Calculated properties

rVV10 gives epsilon-Ti₂N a ΔEf of -1.33 eV/atom. In experiments on Ti2N (P42/mnm), the formation enthalpy is -397.4 kJ/mol (handbook value quoted as experimental).
optB86b-vdW gives HfSi₂N₄ (Pm, No. 6) (remark: doubtful: it includes the strain energy of another functional's geometry) a ΔEf of -1.22 eV/atom.